Computed values

## GeSiW (No. 107), -1.5% (001) biaxial strain
PBEsol results
cell volume per atom: 13.8 Å3/atom

## cuprite-type silver oxide (No. 224)
r2SCAN results
cell volume per atom: 17.9 Å3/atom
experimental value: volume = 17.98 Å³/atom (diffraction)